Ir7Ga [Fm-3m] by SCAN (remark: doubtful) -> density of states within about 0.2 eV of the Fermi level 0.764 states/eV per atom
Cd3PtGa3Ge2 [P-62m], at 3 GPa by LAK (remark: doubtful) -> density of states within about 0.2 eV of the Fermi level 0.349 states/eV per atom
Ta3Nb2Rh [#123], (001) biaxial strain, ε = +0.75% by GAM -> density of states within about 0.2 eV of the Fermi level 0.876 states/eV per atom
MgCu2SiS2TeSe [Cc] by WC (remark: doubtful: it includes the strain energy of another functional's geometry) -> energy of formation -0.38 eV/atom
delafossite ScCuO2 [#166], (11-20) biaxial strain, ε = +4.5% by DD-PBE0 -> calculated smallest direct gap 3.712 eV; vs observed: unstrained ScCuO2 (3-layer polytype, R-3m): optical gap 3.88 eV (powder, UV-vis absorption spectra)
Pt5Cu3 [#123] by HSEsol -> calculated band gap 0.00 eV
rocksalt YN, (111) biaxial strain, ε = -1.5% by r²SCAN -> volume 14.3 Å³/atom; vs observed: unstrained YN (Fm-3m): volume 14.65 Å³/atom (diffraction)
Pt4CoAl5 [#123], strained +3% in shear between [001] and [100] by r²SCAN -> density of states within about 0.2 eV of the Fermi level 0.309 states/eV per atom, spin polarisation near the Fermi level 5.60 %, largest spin moment on one atom 1.049 μB
MgCdGe [#216] by HSE06 -> volume 22.2 Å³/atom
ordered NiGe1.5Si0.5 [#39], at 6 GPa by MACE-MPA-0 (machine-learned potential) -> volume 14.1 Å³/atom
CdMg7S6Se2 [#156], (0001) biaxial strain, ε = +2% by MS0 -> calculated smallest direct gap 3.025 eV
VNbCN [#12] by r²SCAN -> lattice constant a 10.17 Å, lattice constant b 3.050 Å, lattice constant c 5.283 Å, density 7.002 g/cm³, mean distance to the nearest neighbour 2.070 Å, β of the conventional cell 100.4 °
Ba4Co [#221] by HSE06 -> lowest optical phonon at the zone centre (negative if imaginary) 36.15 cm⁻¹
C2N4O4Se3 [C2/c] by rVV10 (remark: doubtful) -> mean electron mass 1.91 m_e
Nb2Co3 [#139] by PET-OMat-S (machine-learned potential) -> lowest optical phonon at the zone centre (negative if imaginary) 115.1 cm⁻¹
NpI3 [#176] by HSE06 (remark: not the ground state; doubtful) -> hole mass (harmonic mean over directions) 2.051 m_e
Ruddlesden–Popper Sr3V2O7, uniaxial strain ε = +3.6% along [100] by HSE06 -> net moment 0.17 μB/atom
Sr4ZnCdSi4O2S12 [#81], uniaxial strain ε = +3% along [100] by optPBE-vdW -> calculated smallest direct gap 3.230 eV
Rh2CoPb [#139] by r²SCAN (remark: doubtful: it relaxed to a cell whose proportions differ from the given one's by over 8%) -> net moment 0.62 μB/atom
CsRhSe2 [R-3m] by RPA@r2SCAN -> energy of formation -0.81 eV/atom
Nb2CoAl4 [#8], alternating spin-up and spin-down (001) planes by r²SCAN -> net moment 0.00 μB/atom
Sr2Rh2Fe [#71] by PBEsol (remark: not the ground state) -> energy of formation -0.04 eV/atom
Mo2S2SeTe [#156], (0001) biaxial strain, ε = -1% by r2SCAN+D3(BJ) (remark: without LO-TO splitting) -> top optical phonon 439 cm-1
Ba3CaHf2Se8 [#164] by SevenNet-l3i5 (machine-learned potential) -> volume 33.9 Å³/atom
Hg2GeSiAs4 [Fmm2] by r²SCAN -> density 6.665 g/cm³, mean distance to the nearest neighbour 2.471 Å, lattice constant a 8.066 Å, lattice constant b 8.068 Å, lattice constant c 12.28 Å, mean distance from the Ge site to its 4 nearest neighbours 2.505 Å
HSF [#19] by SCAN+rVV10 -> calculated smallest direct gap 2.780 eV
Ca3Ag2Sn [#123] by LDA -> density of states within about 0.2 eV of the Fermi level 0.502 states/eV per atom
hexagonal close-packed Lu, uniaxial strain ε = -1.5% along [11-20] by r²SCAN -> lowest optical phonon at the zone centre (negative if imaginary) 67.87 cm⁻¹
YbFCl [#129], at 3 GPa by SCAN -> onset of strong absorption (10 per μm) 7.929 eV, reflectance at 589 nm 8.651 %, refractive index at 589 nm 1.833, extinction coefficient at 589 nm 0.000, refractive index at 193 nm 2.111, extinction coefficient at 193 nm 0.001
Zr2ScNi3 [#71] by r²SCAN -> energy of formation -0.43 eV/atom
CoPt7 [#225] by SevenNet-0 (machine-learned potential) -> shear modulus (Hill average) 49.31 GPa, Young's modulus (Hill average) 138.3 GPa, elastic constant C11 269.7 GPa, elastic constant C12 218.5 GPa, elastic constant C44 76.32 GPa, Poisson's ratio (Hill average) 0.402
SmAg2Ge2 [I4/mmm], +1% biaxial strain in the (001) plane by PBEsol -> lattice constant a 4.326 Å, lattice constant c 10.71 Å, density 8.472 g/cm³, mean distance to the nearest neighbour 2.670 Å, shortest distance from Ag to its first shell of neighbours 2.615 Å, longest distance from Ag to its first shell of neighbours 2.615 Å; vs observed: unstrained SmAg2Ge2 (I4/mmm): a = 4.226, c = 11.045 Å (powder X-ray diffraction of crushed crystals)